DFT results

[G0W0@r2SCAN] Ba3AlO3NH2 (Cmce, #64): one-shot GW band gap = 5.17 eV
[G0W0@r2SCAN] Ba3Pb2(BO3)3Br (C222_1, #20): one-shot GW band gap = 5.27 eV
[G0W0@r2SCAN] ordered In0.5GaAl0.5O3 (Pna2_1, #33): one-shot GW band gap = 4.98 eV
[G0W0@r2SCAN] paraelectric LiNbO3 (R-3c): one-shot GW band gap = 4.03 eV; vs experiment: LiNbO3 (R3c): band gap = 4.0 eV (approximate)
[G0W0@r2SCAN] BaSiN2 (Cmce): one-shot GW band gap = 4.62 eV; vs experiment: band gap = 4.1 eV (powder, diffuse reflectance)
[G0W0@r2SCAN] strontium peroxide (I4/mmm, #139): one-shot GW band gap = 5.91 eV
[G0W0@r2SCAN] As2Se5 (Fdd2): one-shot GW band gap = 2.77 eV
[G0W0@r2SCAN] BaSi2O2N2 (Pbcn, #60), against: ZnO: one-shot GW band gap = 5.50 eV; vs experiment: BaSi2O2N2 (phase not stated): band gap = 6.6 eV
[G0W0@r2SCAN] KMgAs (P4/nmm, #129): one-shot GW band gap = 2.52 eV
[G0W0@r2SCAN] α-PbO2-type germanium dioxide (Pbcn, #60): one-shot GW band gap = 4.72 eV; vs experiment: GeO2 (rutile, P42/mnm): band gap = 4.68 eV (10 K, optical absorption)
[G0W0@r2SCAN] TlMgF3 (P63/mmc): one-shot GW band gap = 7.68 eV
[G0W0@r2SCAN] HgGaS2Cl (Pca21): one-shot GW band gap = 3.15 eV